hybrid DFT (HSE06) run on ordered Sc0.75Al0.25N (I4/mmm, tetragonal) finished: computed bandgap energy = 1.40 eV
rev-vdW-DF2 run on InS (R-3m) finished: computed bandgap energy = 0.59 eV [observed: InS (Pnnm): band gap 1.9 eV (single crystal, 300 K, optical measurements)]
r²SCAN+SOC run on Nb2Mo (P4/mmm) finished: density of states N(E) averaged over approximately EF ± 0.4 eV = 0.936 states/eV per atom
PET-OMAD-S (machine-learned potential) run on Pb3SnSTe3 (R3m, rhombohedral), +2% strain along [0001], no Poisson relaxation (remark: without LO-TO splitting) finished: top zone-centre optical mode = 177 1/cm
DFT (PBEsol) run on Pt3Pd5 intermetallic (R-3m, rhombohedral) (remark: without LO-TO splitting) finished: top zone-centre optical mode = 238 1/cm
hybrid DFT (HSE06) run on AlMo4 (I4/m) finished: min. optical phonon freq. at Γ (imag. as negative) = 188.6 1/cm
DFT (PBEsol) run on strontium scandium silver sulfide (SrScAgS3) (Cmcm, orthorhombic), with the lattice vectors of SrScAgSe3 finished: min. optical phonon freq. at Γ (imag. as negative) = -66.11 1/cm, average ε∞ = 7.281, n∞ (orientational average) = 2.698
PET-OMat-S (machine-learned potential) run on NaMgAsO4 (I-4), at 20 GPa finished: min. optical phonon freq. at Γ (imag. as negative) = 200.8 1/cm
DFT (PBEsol) run on rubidium lithium thallium antimonide (RbLiTlSb) (R3m, rhombohedral) finished: computed bandgap energy = 0.32 eV
hybrid DFT (HSE06) run on strontium nickel phosphide (SrNi2P2) (I4/mmm, tetragonal) finished: computed bandgap energy = 0.00 eV [observed: SrNi2P2 (phase not stated): band gap 0 eV (a metal, no gap)]
rev-vdW-DF2 run on zirconium tantalum aluminum carbide (ZrTa5Al3C3) (Cm, monoclinic) (remark: doubtful: it includes the strain energy of another functional's geometry) finished: ΔH_mix relative to Zr2AlC (R3m) and Ta2AlC (R3m) = -12.18 meV per atom
DFT (LDA) run on lanthanum yttrium vanadium oxide (LaYV2O8) (I-4m2, tetragonal) finished: cell volume per atom = 13.5 Å^3/atom
BEEF-vdW run on Li2MgGa intermetallic (Fm-3m, cubic) finished: ΔHf = -0.21 eV atom⁻¹
DFT (r2SCAN) run on Mo3Cu (Pm-3n), on the lattice of Mo3Al finished: mean distance to the closest neighbouring atom = 2.546 Å, Cu-site bond length averaged over the 12 nearest neighbours = 2.765 Å
DFT (LDA) run on CuGeAsTe (R3m) (remark: without LO-TO splitting) finished: top zone-centre optical mode = 253 1/cm
hybrid DFT (HSE06) run on LaSi3Ge2 (Imm2, orthorhombic) finished: ΔHf = -0.17 eV atom⁻¹